First-principles data

Task: estimate the band alignment in G0W0 (on r2SCAN's bands) result for the (0 1 0) ZnSbO3F surface [Pca2_1].
Answer: ionisation energy by G0W0 10.29 eV and electron affinity by G0W0 at the most stable face 7.33 eV

Q: What does band alignment in G0W0 (on r2SCAN's bands) give for the (1 1 2) potassium silicide surface [I4_1/acd]?
A: The ionisation energy by G0W0 is 3.19 eV and the electron affinity by G0W0 at the most stable face is 0.98 eV.

Task: estimate the band alignment in G0W0 (on r2SCAN's bands) result for the (1 1 0) c-boron arsenide surface.
Answer: ionisation energy by G0W0 5.98 eV and electron affinity by G0W0 at the most stable face 3.92 eV

Q: What does band alignment in G0W0 (on r2SCAN's bands) give for the (1 1 -1) InGa3(BO3)4 surface [C2/c]?
A: The ionisation energy by G0W0 is 9.79 eV and the electron affinity by G0W0 at the most stable face is 3.93 eV.

Q: What does band alignment in G0W0 (on r2SCAN's bands) give for the (001) surface of Nb5V7O30 [P2] (remark: a learned potential puts a cut that couldn't be used 0.80 J/m² lower)?
A: The ionisation energy by G0W0 is 9.17 eV and the electron affinity by G0W0 at the most stable face is 5.89 eV.

Task: estimate the band alignment in G0W0 (on r2SCAN's bands) result for the (1 1 2) InBrF2 surface [I4_1/amd] (remark: about 0.7 eV more on a face of like energy).
Answer: ionisation energy by G0W0 10.69 eV and electron affinity by G0W0 at the most stable face 4.79 eV

Task: estimate the band alignment in G0W0 (on r2SCAN's bands) result for the (1 1 0) rubidium auride surface [F-43m] (remark: about 0.5 eV less on a face of like energy).
Answer: ionisation energy by G0W0 6.75 eV and electron affinity by G0W0 at the most stable face 1.52 eV

Task: estimate the G0W0@r2SCAN, with the vacuum from r2SCAN result for the (0 0 1) RbK2NaMg6Sn2O12 surface [C2/m].
Answer: ionisation energy by G0W0 2.79 eV and electron affinity by G0W0 -3.28 eV

Q: What does band alignment in G0W0 (on r2SCAN's bands) give for the (0 1 0) CsCaNdTe3 surface [Pmmn] (remark: about 2.3 eV more on a face of like energy; 4f levels left out)?
A: The ionisation energy by G0W0 is 2.86 eV and the electron affinity by G0W0 at the most stable face is 0.32 eV.

Task: estimate the band alignment in G0W0 (on r2SCAN's bands) result for the (2 0 1) mercury(II) metavanadate surface [C2/m].
Answer: ionisation energy by G0W0 8.44 eV and electron affinity by G0W0 at the most stable face 5.02 eV

Q: What does band alignment in G0W0 (on r2SCAN's bands) give for the (1 1 0) zinc-blende gallium(III) phosphide surface [F-43m]?
A: The ionisation energy by G0W0 is 6.16 eV and the electron affinity by G0W0 at the most stable face is 3.75 eV.
In the lab, it shows an ionisation energy of 5.98 eV (single crystal, (110) face, 1x1 surface) and an electron affinity of 3.74 eV ((110) face, photoemission ionisation energy less the band gap).

Task: estimate the band alignment in G0W0 (on r2SCAN's bands) result for the (001) surface of In5O5(OH)Cl4 [P21/m].
Answer: ionisation energy by G0W0 8.80 eV and electron affinity by G0W0 at the most stable face 4.52 eV

Q: What does band alignment in G0W0 (on r2SCAN's bands) give for the (100) surface of Li2CaSiS4 [I-42m]?
A: The ionisation energy by G0W0 is 7.97 eV and the electron affinity by G0W0 is 3.26 eV.

Task: estimate the band alignment in G0W0 (on r2SCAN's bands) result for the (100) surface of Li2Si4O9 [Pmc21].
Answer: ionisation energy by G0W0 9.23 eV and electron affinity by G0W0 0.11 eV

Q: What does band alignment in G0W0 (on r2SCAN's bands) give for the (0 1 0) RaHfN2 surface [Cmce] (remark: the crystal distorts in a learned potential)?
A: The ionisation energy by G0W0 is 2.49 eV and the electron affinity by G0W0 at the most stable face is 0.60 eV.

Task: estimate the band alignment in G0W0 (on r2SCAN's bands) result for the (0 0 1) InNbMoO7 surface [P2_1/m].
Answer: ionisation energy by G0W0 10.00 eV and electron affinity by G0W0 at the most stable face 6.94 eV